Calculated properties

MACE-MPA-0+D3(BJ) (machine-learned potential) run on Cs₂CuInI₆ (space group Fm3̄m) (remark: without LO-TO splitting) finished: highest-frequency Γ mode without LO–TO splitting = 125 cm-1
PET-OMat-S (machine-learned potential) run on RuIrCo2 (space group C2/m) (remark: without LO-TO splitting) finished: highest-frequency Γ mode without LO–TO splitting = 250 cm-1
PET-OMat-S (machine-learned potential) run on TiVCN (space group P3m1) (remark: without LO-TO splitting) finished: highest-frequency Γ mode without LO–TO splitting = 727 cm-1
PET-OMAD-S (machine-learned potential) run on LaIrP (space group I4₁md), -2.25% biaxial strain parallel to (110), zero out-of-plane strain (remark: without LO-TO splitting) finished: highest-frequency Γ mode without LO–TO splitting = 382 cm-1
PBE run on ordered W₀.₅Mo₀.₅ (space group Cmmm) (remark: without LO-TO splitting) finished: highest-frequency Γ mode without LO–TO splitting = 243 cm-1
PBEsol run on cuprite (cuprous oxide) (remark: without LO-TO splitting) finished: highest-frequency Γ mode without LO–TO splitting = 654 cm-1; vs observed: highest zone-centre phonon = 79 meV (Γ4- (Γ15-) mode)
LDA run on SnPtTe₄ (space group P3̄m1) (remark: without LO-TO splitting) finished: highest-frequency Γ mode without LO–TO splitting = 169 cm-1
GFN1-xTB (tight binding) run on In₆P₅As (space group P3m1) (remark: without LO-TO splitting) finished: highest-frequency Γ mode without LO–TO splitting = 352 cm-1
PET-OMat-S (machine-learned potential) run on GaAlNP (space group P3m1) (remark: without LO-TO splitting) finished: highest-frequency Γ mode without LO–TO splitting = 646 cm-1
r²SCAN run on TaP (tantalum phosphide) (space group Fm3̄m) (remark: without LO-TO splitting) finished: highest-frequency Γ mode without LO–TO splitting = 252 cm-1; vs observed: TaP (I41md): highest zone-centre phonon = 411 cm⁻¹ (single crystal, Raman at room temperature)
PET-OMat-S (machine-learned potential) run on TaZrC (space group P3m1) (remark: without LO-TO splitting) finished: highest-frequency Γ mode without LO–TO splitting = 603 cm-1
PET-OMat-S (machine-learned potential) run on Co₅Pt₃Ni₂ (space group P4/mmm) (remark: without LO-TO splitting) finished: highest-frequency Γ mode without LO–TO splitting = 251 cm-1
vdW-DF-C09 run on Li₃Bi (lithium bismuthide) (space group P6₃/mmc) (remark: without LO-TO splitting) finished: highest-frequency Γ mode without LO–TO splitting = 414 cm-1
PBE run on TaSi (space group Cmmm) (remark: without LO-TO splitting) finished: highest-frequency Γ mode without LO–TO splitting = 381 cm-1
MACE-MPA-0 (machine-learned potential) run on ThHg₂ (space group P6₃/mmc), (101̄0) plane strained biaxially by -2.4% (remark: without LO-TO splitting) finished: highest-frequency Γ mode without LO–TO splitting = 133 cm-1
PBE run on In₂PCl (space group Pmn2₁) (remark: without LO-TO splitting) finished: highest-frequency Γ mode without LO–TO splitting = 272 cm-1
LDA run on InN (indium nitride) (space group F4̄3m), (001) plane strained biaxially by -1% (remark: without LO-TO splitting) finished: highest-frequency Γ mode without LO–TO splitting = 479 cm-1; vs observed: InN (F-43m): highest zone-centre phonon = 457 cm⁻¹ (film, Raman scattering)
PET-OMAD-S (machine-learned potential) run on SbInSe2Te, sheet, +0.5% biaxial strain in its plane (remark: without LO-TO splitting) finished: highest-frequency Γ mode without LO–TO splitting = 190 cm-1
PET-OMat-S (machine-learned potential) run on RuIr₃Si₈ (space group C2/m) (remark: without LO-TO splitting) finished: highest-frequency Γ mode without LO–TO splitting = 364 cm-1
r2SCAN+rVV10 run on In₃GaTe₂Se₂ (space group P3m1), ε_[11̄00] = -4.5%, uniaxial (remark: without LO-TO splitting) finished: highest-frequency Γ mode without LO–TO splitting = 256 cm-1
PBEsol run on ScInGa2O6 (space group P-3m1) (remark: without LO-TO splitting) finished: highest-frequency Γ mode without LO–TO splitting = 665 cm-1
PBE run on MnPtAs (space group F-43m) (remark: without LO-TO splitting) finished: highest-frequency Γ mode without LO–TO splitting = 195 cm-1
r²SCAN run on SnPbHf₂O₆ (space group Amm2) (remark: without LO-TO splitting) finished: highest-frequency Γ mode without LO–TO splitting = 744 cm-1
SevenNet-l3i5 (machine-learned potential) run on BAlAsBi (space group P3m1), cell parameters taken from BAlAsSb (remark: without LO-TO splitting) finished: highest-frequency Γ mode without LO–TO splitting = 600 cm-1
PBEsol run on TiW (space group Cmmm), (001) plane strained biaxially by +2% (remark: without LO-TO splitting) finished: highest-frequency Γ mode without LO–TO splitting = 230 cm-1
PBEsol+D3 run on rock salt potassium chloride (remark: without LO-TO splitting) finished: highest-frequency Γ mode without LO–TO splitting = 139 cm-1; vs observed: highest zone-centre phonon = 145.4 cm⁻¹
SevenNet-l3i5 (machine-learned potential) run on ordered Mg₀.₅Cd₀.₅Te (space group P4̄m2), ε_[001] = +1.2%, uniaxial (remark: without LO-TO splitting) finished: highest-frequency Γ mode without LO–TO splitting = 228 cm-1
MACE-MPA-0 (machine-learned potential) run on TaNb7C8 (space group P2/m) (remark: without LO-TO splitting) finished: highest-frequency Γ mode without LO–TO splitting = 672 cm-1
MACE-MPA-0 (machine-learned potential) run on Zr2CuAuIn (space group Cmmm) (remark: without LO-TO splitting) finished: highest-frequency Γ mode without LO–TO splitting = 219 cm-1
vdW-DF run on IrOS (space group P3m1) (remark: without LO-TO splitting) finished: highest-frequency Γ mode without LO–TO splitting = 397 cm-1
SevenNet-0 (machine-learned potential) run on LaYIn2O6 (space group P4/mmm) (remark: without LO-TO splitting) finished: highest-frequency Γ mode without LO–TO splitting = 734 cm-1
PET-OMat-S (machine-learned potential) run on Li2MnN2 (space group P-3m1), +0.75% uniaxial strain along [1-100] (remark: without LO-TO splitting) finished: highest-frequency Γ mode without LO–TO splitting = 665 cm-1